Compound & Space group & Functional & Remark & Result & observed \\
\hline
MgRuH8 & I-4 & r2SCAN+rVV10 & - & magnetization M 0.0 μB/atom & - \\
orthorhombic VAgK2S4 & Fddd, no. 70 & r2SCAN+rVV10 & - & average volume per atom 26 A^3/atom & volume = 26.18 Å³/atom (diffraction) \\
tetragonal PbClF & P42/mmc, no. 131 & hybrid DFT (HSE06) & - & ΔH_f -1.6 eV atom⁻¹ & PbClF (tetragonal, P4/nmm): formation enthalpy = -534 kJ/mol \\
cubic Mg4Se3 & P-43m, no. 215 & r2SCANh & - & magnetization M 0.0 μB/atom & - \\
cubic Ni2Pr & Fd-3m, no. 227 & DFT (PBE) & - & average volume per atom 17 A^3/atom & volume = 16.10 Å³/atom (diffraction) \\
orthorhombic PtIrEu2 & Amm2, no. 38 & DFT (r2SCAN) & - & largest site-resolved magnetic moment 6.64 Bohr magnetons; saturation magnetic polarisation J_s 1.60 T; spin polarization ratio at the Fermi energy (absolute value) 91 %; FM stabilisation energy against the most favourable competing order 22 meV per magnetic atom & - \\
cubic RhLiP & F-43m, no. 216 & DFT (PBE) & - & mass per unit volume 5.58 g/cm^3; energy relative to competing phases 133 meV atom⁻¹; cohesive energy per atom 4.22 eV atom⁻¹; N(E_F) 0.49 per eV per atom & - \\
cubic Tl2LaBa & Fm-3m, no. 225 & r2SCAN+rVV10 & - & elastic shear modulus 16 GPa; tensile modulus 43 GPa & - \\
tetragonal Pa2MnO6 & I4/mmm, no. 139 & r2SCAN+U & - & magnetization M 0.0 μB/atom & - \\
ReTcF8 & P4/mmm & r2SCAN+rVV10 & - & calculated VBM–CBM gap 0.2 eV & - \\
cubic Be15Co8Hf6 & Fm-3m, no. 225 & DFT (r2SCAN) & - & calculated VBM–CBM gap 0.0 eV & - \\
perovskite KMgF3 & Pm-3m & r2SCAN0 & - & ΔH_f -3.7 eV atom⁻¹ & - \\
SrPtSb-type PtBaAs & - & r2SCAN+rVV10 & - & ΔH_f -1.1 eV atom⁻¹ & - \\
orthorhombic PuF4 & Fmm2, no. 42 & DFT (r2SCAN) & - & largest site-resolved magnetic moment 3.57 Bohr magnetons; saturation magnetic polarisation J_s 0.69 T; FM stabilisation energy against the most favourable competing order 3 meV per magnetic atom & - \\
rhombohedral VNaO2 & R-3m, no. 166 & DFT (r2SCAN) & - & mass per unit volume 4.26 g/cm^3 & - \\
Li2LaGa2 & I4/mmm & DFT (r2SCAN) & - & mass per unit volume 4.76 g/cm^3; energy relative to competing phases 78 meV atom⁻¹; cohesive energy per atom 2.97 eV atom⁻¹; N(E_F) 0.47 per eV per atom & - \\
tetragonal CuBS2 & P-4m2, no. 115 & r2SCANh & - & average volume per atom 14 A^3/atom & - \\
tetragonal Cr8Fe3S16 & I-42d, no. 122 & DFT (r2SCAN) & the magnetic order is undecided & largest site-resolved magnetic moment 3.49 Bohr magnetons; saturation magnetic polarisation J_s 0.24 T; FM stabilisation energy against the most favourable competing order -113 meV per magnetic atom & - \\
orthorhombic Si2ON2 & Cmc21, no. 36 & DFT (PBE) & - & mass per unit volume 2.73 g/cm^3; cohesive energy per atom 6.17 eV atom⁻¹ & density = 2.81 g/cm³ (orthorhombic, theoretical (full) density) \\
cubic NiMnSi & F-43m, no. 216 & DFT (r2SCAN) & - & mass per unit volume 5.81 g/cm^3; cohesive energy per atom 4.51 eV atom⁻¹; N(E_F) 0.44 per eV per atom & - \\
monoclinic Mo2O5 & C2/c, no. 15 & r2SCAN+U & - & largest site-resolved magnetic moment 1.09 Bohr magnetons; saturation magnetic polarisation J_s 0.00 T; spin polarization ratio at the Fermi energy (absolute value) 0.0 %; FM stabilisation energy against the most favourable competing order -7 meV per magnetic atom & - \\
tetragonal CuSO4 & P4/n, no. 85 & the learned potential PET-MAD, at its own relaxed structure and not DFT's & - & volume V after geometry optimisation with a machine-learned force field 13.13 A^3/atom; ML-potential energy of formation for structures optimised with the same potential -1.102 eV atom⁻¹; ΔE_MLIP vs. competing phases (all phases MLIP-relaxed) 52 meV atom⁻¹ & CuSO4 (Pnma): volume = 11.30 Å³/atom (diffraction); CuSO4 (orthorhombic, Pnma): formation enthalpy = -771.4 kJ/mol \\
orthorhombic Be3Cu2Zr & Cmmm, no. 65 & DFT (r2SCAN) & - & magnetization M 0.0 μB/atom & - \\
triclinic BaSiB2O6 & P1, no. 1 & DFT (r2SCAN) & - & ε_∞ (r2SCAN) 2.97 & - \\